Calculations on Sc6Hf2N7 in P-3m1 with r2SCAN meta-GGA yield a rigidity modulus of 153 GPa and a Young modulus of 368 GPa.

With r2SCAN meta-GGA, we obtain for the (10-10) surface plane of NbP (niobium phosphide) in P63/mmc a specific surface energy of 1.2 J/m².

Calculations on Ti13Se8S18 in P-3m1 with r2SCAN+rVV10 yield a rigidity modulus of 27 GPa and a Young modulus of 66 GPa.

Calculations on FeAsO4 (ferric arsenate) in P3121 with HSE06 hybrid DFT yield an atomic volume of 16 Å^3/atom. In the lab, FeAsO4 (P21/c) shows a volume of 12.36 Å³/atom (diffraction).